Task: estimate the SevenNet-l3i5 (machine-learned potential) result for Ni6Pd2Sn3Sb (space group Pmm2).
Answer: V/N 16 A^3/atom

Task: estimate the Stillinger-Weber (force field) result for Hg3Te5Zn2 (space group #8).
Answer: V/N 31 A^3/atom

Task: estimate the SevenNet-l3i5 (machine-learned potential) result for Ti4Ru5Al (space group P4/mmm).
Answer: ΔE_f -0.8 eV per atom

Q: What does DFT (r2SCAN) give for Al2CPr2Ru2 (space group #12)?
A: The computed E_g is 0.0 eV.

Task: estimate the DFT (r2SCAN) result for Al2B2Mn3 (space group #65) (ferromagnetic (100) sheets with alternating magnetization).
Answer: D(E) averaged from about 0.4 eV below to about 0.4 eV above E_F 0.436 states/eV per atom, largest local magnetic moment (spin contribution) 2.978 μ_B and E − E_FM (FM-initialized reference) 13.31 meV per Mn atom

Task: estimate the hybrid DFT (HSE06) result for Hg3MgS4 (space group #160).
Answer: computed smallest direct gap 0.941 eV

Task: estimate the LAK result for CoGe2Ni3 (space group #99) (+0.8% biaxial strain parallel to (001)).
Answer: D(E) averaged from about 0.2 eV below to about 0.2 eV above E_F 0.690 states/eV per atom, strain energy per atom 1.435 meV per atom and mean in-plane stress (negative in compression) 1.975 GPa

Q: What does optB88-vdW give for MgO (space group Pm-3m)?
A: The V/N is 9 A^3/atom.
In the lab, MgO (Fm-3m) shows a volume of 9.33 Å³/atom (298 K, diffraction).